Simulation summary

| crystal | space group | case | functional | remark | result | experiment |
|---|---|---|---|---|---|---|
| NaZnAs | P4/nmm | Pb on the Zn site, 1 out of 8 | DFT-PBE | doubtful: it includes the strain energy of another functional's geometry | substitution energy E_sub 1.77 eV | - |
| Sn2GeSi5 | Amm2 | neutral Sn vacancy (next to 4 Si), 32-atom cell, from the pure elements | DFT (r2SCAN) | doubtful: the cell, or its vacuum, may be too small for this result | E_f 2.75 eV | - |
| NiFe(11-20) slab | P-6m2 | slab thickness = 8.8 Å | EAM (force field) | - | E_surf 1.83 J/m² | - |
| beta-quartz GeO2 | P6222 | - | DFT (r2SCAN) | - | cell volume per atom 16.4 Å³ per atom | GeO2 (P42/mnm): volume 9.22 Å³/atom (diffraction) |
| wurtzite indium monoantimonide(11-20) slab | - | slab thickness = 7.0 Å | DFT (r2SCAN) | - | theoretical E_gap 0.94 eV | bulk InSb (zincblende, F-43m): band gap 0.18 eV (298 K) |
| 3R-molybdenum(IV) selenide | - | neutral Mo vacancy, 36-atom supercell | rVV10 | doubtful: the moment doesn't fit the electron count, so bands are partly filled on this k-mesh | theoretical widest band gap in the vicinity of the Fermi level 0.380 eV; theoretical energy gap between occupied and unoccupied states 0.000 eV | MoSe2 (3-layer polytype, R3m): optical gap 1.4 eV (nanostructure, 2 layers, 4 K, photoluminescence) |
| Cd2PCl(11-20) slab | R3m | slab thickness = 10.8 Å | SevenNet-l3i5 (machine-learned potential) | - | E_surf 0.20 J/m² | - |
| MoRu | P-6m2 | Au substituting for Ru, 1 in 18 | DFT-PBE | - | mean density of states in a window of roughly ±0.4 eV centred on EF 0.900 states/eV per atom | - |
| PdBr2 | R-3m | sheet, 3 layers | DFT (LDA) | - | E_vac − EF 5.68 eV | - |
| MgSn5O6 | Cm | nanosheet, 1 ML | DFT (LDA) | doubtful: it includes the strain energy of another functional's geometry | formation energy per atom -1.66 eV atom⁻¹ | - |
| PtPd2(0 0 1) slab | I4/mmm | slab thickness = 5.9 Å | DFT-PBE | - | E_vac − EF 5.08 eV | - |
| In2NP | P3m1 | - | PBE+D3(BJ) | doubtful: it includes the strain energy of another functional's geometry | formation energy per atom 0.10 eV atom⁻¹ | - |
| molybdenum monophosphide | P3m1 | - | DFT-PBEsol | - | a 3.208 Å; unit-cell parameter c 3.174 Å | - |
| beta-niobium subnitride | - | neutral O at an interstitial site, 27-atom supercell | DFT-PBE | - | mean density of states in a window of roughly ±0.4 eV centred on EF 0.462 states/eV per atom | - |
| In3Al3P3Sb2As | P31m | - | DFT-PBE | - | formation energy per atom -0.22 eV atom⁻¹ | - |
| CaF2-type nickel disilicide(1 1 0) slab | - | slab thickness = 5.7 Å | DFT (r2SCAN) | doubtful: it includes the strain energy of another functional's geometry | E_surf 1.42 J/m² | - |